crystal & symmetry & case & lab value & functional & remark & result \\
\hline
BeLa₃CrS₇ & P6₃ & point defect V_La×, 24-atom cell & - & PBEsol+DMFT & not the ground state & long-time d-shell moment in the paramagnet (maximum over sites) 3.042 μB; highest instantaneous on-site magnetic moment of the d electrons 3.283 μB \\
rocksaline MgMoN₂ & - & - & volume 9.68 Å³/atom (298 K, diffraction) & GGA-PBEsol & - & V/N 9.6 Å³ per atom \\
ordered In₀.₂₅Al₀.₇₅P₀.₅As₀.₅ & R3m & - & - & MACE-MPA-0+D3(BJ) (machine-learned potential) & - & heat of formation -0.40 eV per atom \\
MgCu₂SiTe₄ & Pmn2₁ & - & - & GGA-PBEsol & - & heat of formation -0.23 eV per atom \\
IrCo6 & P-6m2 & Mn substituting for Ir, 16.7% Mn & - & GGA-PBEsol & doubtful & lattice constant a 2.523 Å; c lattice constant 27.91 Å; average distance from the dopant site to its 12 nearest neighbors 2.522 Å; per-atom volume change ΔV/V_0 -1.416 % \\
Cd₅ZnS₂Se₄ & Cm & point defect Se_S× (site 2 of 2), 36-atom cell, from the pure elements & - & r2SCAN meta-GGA & - & defect formation enthalpy ΔH_f 0.16 eV \\
ZrMo₄ & - & (100)-cut slab, about 7 Å thick ({210} on the underlying cubic axes), with Cr for the outermost Mo & - & GGA-PBEsol & - & work function Φ 4.51 eV \\
TiTa₂V₃C₃ & P3m1 & point defect Fe_V (site 1 of 3), 1 in 12 & - & WC & doubtful: it includes the strain energy of another functional's geometry & substitution energy E_sub 0.87 eV \\
V₃Cr₂Ru & P4/mmm & (101) surface, 11.0 Å film & - & HSE06 hybrid DFT & doubtful: it includes the strain energy of another functional's geometry & γ_surf 3.47 J m⁻² \\
SrMgPd₂ & R-3m & - & - & GGA-PBEsol & without LO-TO splitting & highest phonon wavenumber at q = 0 (without LO–TO splitting) 295 cm⁻¹ \\
Ca₂Mg₂CuP₃ & P6₃/mmc & point defect P_Cu×, 48-atom cell & - & r2SCAN meta-GGA & - & mean outward relaxation of the nearest neighbours around the defect 0.214 Å; maximum host-atom displacement 0.214 Å \\
NdCoSi3 & I4mm & - & - & HSE06 hybrid DFT & - & theoretical energy band gap 0.00 eV \\
MoCuAl10 & P-1 & neutral Al vacancy (next to 9 Al and 3 Cu), 36-atom cell, from the pure elements & - & GGA-PBEsol & - & defect formation enthalpy ΔH_f 0.26 eV \\
CuAsO₄ & I4₁md & (110) surface, 4.5 Å film & - & HSE06 hybrid DFT & - & theoretical minimum direct energy gap 2.352 eV \\
Fe₂Pt₂PdNi₂ & C2/m & (100) surface, 8.1 Å film & - & PBEsol+SOC & doubtful: it includes the strain energy of another functional's geometry & γ_surf 2.51 J m⁻² \\
Ba2AgCu & P21/m & (010) surface, 9.3 Å film & - & GGA-PBEsol & - & γ_surf 0.54 J m⁻² \\
LiIrF6 & R-3 & neutral Ir vacancy, 32-atom cell & - & HSE06 hybrid DFT & - & N(E) within ~0.4 eV of E_F 0.090 states/eV per atom; spin polarization P close to the Fermi level 14.02 %; net spin magnetic moment per cell 1 μB; largest single-site spin moment (m_max) 1.107 μB \\
Sr4LiAg3Te4F4 & I-42m & - & - & r2SCAN meta-GGA & doubtful & harmonic mean of the directional hole effective masses 0.553 mₑ \\
MgIrP & Pnma & - & - & r2SCAN meta-GGA & - & V/N 14.8 Å³ per atom \\
VMn₂Al₅ & I4/mmm & point defect Vac_V×, 32-atom cell & - & SOGGA & - & N(E) within ~0.4 eV of E_F 0.520 states/eV per atom; spin polarization P close to the Fermi level -18.07 %; net spin magnetic moment per cell 18.79 μB; largest single-site spin moment (m_max) 2.448 μB \\
Sb₃AsS₆ & - & point defect As_Sb× (3-fold site) in a sheet, 40-atom cell & - & HISS & doubtful & CBM depth below vacuum 4.32 eV \\
ScZrCu₁₀ & Pmmm & point defect V_Cu× (site 1 of 5), 24-atom cell & - & r²SCAN+SOC & - & N(E) within ~0.4 eV of E_F 0.596 states/eV per atom \\
Ba2Au & I4/mcm & - & - & HSE06 hybrid DFT & - & N(E) within ~0.2 eV of E_F 0.852 states/eV per atom \\
TiAu₂ & I4/mmm & point defect Mg_Au, 10% Mg & - & PBEsol+DMFT & - & long-time d-shell moment in the paramagnet (maximum over sites) 0.622 μB; highest instantaneous on-site magnetic moment of the d electrons 1.739 μB \\